DFT results

At the MACE-MPA-0 (machine-learned potential) level, Al6P5As [Cm] shows an atomic volume of 21.4 Å^3/atom. At the PBE level, ZrNb$_{2}$V$_{3}$N$_{6}$ [P3m1, #156] (+2% uniaxial strain along [0001]) shows an atomic volume of 10.0 Å^3/atom. At the PBEsol+U level, HgZn3Se2Te2 [P3m1] (+1.5% biaxial strain in the (0001) plane) shows an atomic volume of 26.7 Å^3/atom. At the PET-OMat-S+D3(BJ) (machine-learned potential) level, corundum-type In$_{2}$O$_{3}$ [R$\bar{3}$c, #167] (+1% biaxial strain in the (0001) plane) shows an atomic volume of 13.2 Å^3/atom. As measured, unstrained In2O3 (R-3c) has a volume of 12.61 Å³/atom (diffraction). At the PBEsol level, LaAgO$_{2}$ [R$\bar{3}$m, #166] (at 2.5 GPa) shows an atomic volume of 18.5 Å^3/atom. According to GFN1-xTB (tight binding), zinc-blende InAs [F-43m] (+2% biaxial strain in the (001) plane) has an atomic volume of 28.4 Å^3/atom. Experiment gives unstrained InAs (F-43m) a volume of 27.79 Å³/atom (diffraction). At the r2SCAN level, Hg$_{2}$O [Pn$\bar{3}$m, #224] shows an atomic volume of 23.3 Å^3/atom. According to PBE, Ag (+2% uniaxial strain along [001]) has an atomic volume of 17.9 Å^3/atom. As measured, unstrained Ag (Fm-3m) has a volume of 16.87 Å³/atom (diffraction).